Calculated properties

TaNbN2 [C2], -3.6% uniaxial strain along [100] | DFT (PBE) | lattice parameter along the a axis 3.968 Å | b-axis lattice constant 10.37 Å | unit cell dimension c 6.542 Å | mass per unit volume 11.73 g/cm^3 | mean nearest-neighbour (NN) spacing 2.160 Å | shortest center-to-vertex distance in the N coordination polyhedron 2.158 Å
ordered Cd0.25Zn0.75Te [Pm] | GLLB-SC | theoretical minimum direct band gap 1.780 eV
O6PbSc2Sr [P4/mmm], at 3 GPa | DFT (PBEsol) | volume per atom 13.4 Å³/atom
CMoTi [P3m1] | DFT-LDA | electronic density of states near the Fermi level (within about 0.2 eV) 0.646 states/eV per atom | average electron speed at the Fermi level 2.084 10⁵ m/s
Al2Pt [I4/mmm] | DFT (PBE) | electronic density of states near the Fermi level (within about 0.2 eV) 0.241 states/eV per atom | average electron speed at the Fermi level 9.672 10⁵ m/s | G_VRH 45.26 GPa | VRH Young's modulus 123.0 GPa | elastic stiffness c11 166.4 GPa | elastic stiffness c12 155.0 GPa
rutile NiF2 [P42/mnm] | DFT (PBEsol) | highest spin magnetic moment among all atomic sites 1.584 μB; vs experiment: ordered moment = 1.99 μB (for Ni, at a low temperature)
CGeHfSn [R3m] | r2SCAN meta-GGA | volume per atom 19.7 Å³/atom
ordered Ga0.25Al0.75N [Pm], +2% biaxial strain in the (010) plane | GW (G0W0@PBE) | theoretical band gap 4.76 eV; vs experiment: Ga0.25Al0.75N (alloy, wurtzite, P63mc): band gap = 5.25 eV (film, 300 K, deep-UV photoluminescence)
FeMnNiPt [Pmmm], -1.2% biaxial strain in the (001) plane | PET-OMat-S (machine-learned potential) | volume per atom 11.8 Å³/atom
ordered MgS0.5Se0.5 [P-4m2] | DFT (PBE) | theoretical minimum direct band gap 2.845 eV
As4Au4Co4LaY [Pm] | DFT (PBE) (remark: doubtful: it includes the strain energy of another functional's geometry) | formation energy -0.29 eV atom⁻¹
AlWN2 [P-3m1] | SCAN | electronic density of states near the Fermi level (within about 0.2 eV) 0.222 states/eV per atom | average electron speed at the Fermi level 7.602 10⁵ m/s
EuGaSn [Cmcm] | PBE+U | formation energy -0.57 eV atom⁻¹
Cu3Sn [P63/mmc] | MACE-MPA-0 (machine-learned potential) | G_VRH 33.85 GPa | VRH Young's modulus 91.72 GPa | total energy with respect to the Pmmn structure 1.02 meV/atom | Poisson's ratio (Voigt–Reuss–Hill average) 0.355 | longitudinal sound speed in the polycrystalline material 4.123 km s⁻¹ | transverse sound velocity vt of the polycrystalline aggregate 1.955 km s⁻¹; vs experiment: Cu3Sn (Pmmn): shear modulus = 41.69 GPa (293 K, from Young's modulus and Poisson's ratio measured in compression); Cu3Sn (phase not stated): Young's modulus = 141 GPa (intermetallic grain in 78Bi-14Cu-8Sn solder, nanoindentation), Poisson's ratio = 0.3 (296 K)
IrMn6N2Ni [Fm-3m] | DFT (PBE) | volume per atom 11.5 Å³/atom
rock-salt PSn [Fm-3m], +4.5% uniaxial strain along [001] | PET-MAD-S 1.6 (machine-learned potential) (remark: without LO-TO splitting) | maximum zone-center phonon frequency (no LO-TO splitting) 124 cm-1
C7Ta6W [C2/m] | DFT (PBEsol) | formation energy -0.55 eV atom⁻¹
O3PbZr [Amm2], -3% biaxial strain in the (001) plane | HSE06@PBE | theoretical band gap 3.74 eV
CdTe3Zn2 [I-4m2], +3% shear strain between [001] and [110] | DFT (PBEsol) (remark: without LO-TO splitting) | maximum zone-center phonon frequency (no LO-TO splitting) 185 cm-1
Al2Ta [P6/mmm] | RPBE | electronic density of states near the Fermi level (within about 0.2 eV) 0.679 states/eV per atom | average electron speed at the Fermi level 3.914 10⁵ m/s
SSeSn, 2D form, +1.2% biaxial strain in its plane | HSE06@PBE | theoretical band gap 1.73 eV
CsHSO4 [P21/c], -0.8% uniaxial strain along [100] | DFT-LDA | theoretical band gap 5.40 eV
MoReS4 [P-6m2] | DFT-LDA (remark: doubtful: it includes the strain energy of another functional's geometry) | formation energy -0.78 eV atom⁻¹
ordered Sn0.3125Ge0.0625Si0.625 [P2], +1% biaxial strain in the (100) plane | DFT-LDA | E(ε) − E(0) 1.808 meV/atom | average in-plane stress (tensile positive) 1.185 GPa